compound & symmetry & case & experiment & theory & result \\
\hline
KMo$_{2}$S$_{4}$ & P$\bar{1}$, no. 2 & - & - & r²SCAN+rVV10 & volume 21.5 Å³/atom \\
TlF & I$\bar{4}$3m, no. 217 & - & TlF (Pbcm): formation enthalpy -324.7 kJ/mol (298 K) & PBE & energy of formation -1.63 eV/atom \\
NaPbSb & P6$_{3}$mc, no. 186 & - & - & HSE06 & calculated band gap 0.14 eV \\
BeAl$_{2}$O$_{4}$ & P2$_{1}$/m, no. 11 & - & - & r²SCAN & net moment 0.00 μB/atom \\
Ba$_{2}$OTe & P3$_{1}$21, no. 152 & - & Ba2OTe (P4/nmm): volume 31.49 Å³/atom (200 K, diffraction) & HSE06 & volume 36.8 Å³/atom \\
Sr$_{2}$VWO$_{6}$ & P2$_{1}$/c, no. 14 & - & - & r²SCAN+U & volume 12.3 Å³/atom \\
LiMgMn2Te4 & I-4 & - & - & r²SCAN & energy of formation -0.71 eV/atom \\
K2Ra2V3F12 & P3m1 & transition: Curie & - & r²SCAN linear response, mean field & mean-field Curie temperature by linear response 826 K \\
K$_{2}$HgMnCl$_{6}$ & I4/m, no. 87 & - & - & r²SCAN+U & largest atomic moment 4.47 μB; magnetisation 0.00 T; lead of parallel spins over the best other order -13.8 meV per magnetic atom \\
NaYF$_{4}$ & I4$_{1}$/amd, no. 141 & - & - & HSE06 & calculated band gap 9.23 eV \\
CsVO$_{2}$Se & Cmc2$_{1}$, no. 36 & - & - & PBE & energy of formation -1.81 eV/atom \\
ordered K$_{0.5}$Na$_{0.5}$Cu$_{2}$Te$_{2}$ & P6$_{3}$/mmc, no. 194 & - & - & r²SCAN & volume 24.9 Å³/atom \\